First-principles data

In the lab, SiO2 (P42/mnm) shows a shear modulus of 220 GPa (stishovite), a Young's modulus of 531 GPa (ultrasonic sound velocities), a C11 of 453 GPa (stishovite (rutile structure), 298 K), a C12 of 211 GPa (stishovite (rutile structure), 298 K), a C13 of 204 GPa (stishovite, Brillouin scattering) and a C33 of 762 GPa (single crystal, Brillouin scattering). PET-OMAD-S (machine-learned potential) predicts that stishovite (SiO<sub>2</sub>) has an isotropic shear modulus μ (Hill approximation) of 203.4 GPa, a Young's modulus (Voigt–Reuss–Hill average) of 491.7 GPa, a single-crystal elastic constant C11 of 401.4 GPa, a single-crystal elastic constant C12 of 190.8 GPa, a single-crystal elastic constant C13 of 179.9 GPa and a single-crystal elastic constant C33 of 687.0 GPa.
PET-OMAD-S (machine-learned potential) gives O3-NaScO<sub>2</sub> an isotropic shear modulus μ (Hill approximation) of 72.60 GPa, a Young's modulus (Voigt–Reuss–Hill average) of 176.9 GPa, a single-crystal elastic constant C11 of 268.2 GPa, a single-crystal elastic constant C12 of 67.16 GPa, a single-crystal elastic constant C13 of 33.89 GPa and a single-crystal elastic constant C33 of 168.5 GPa.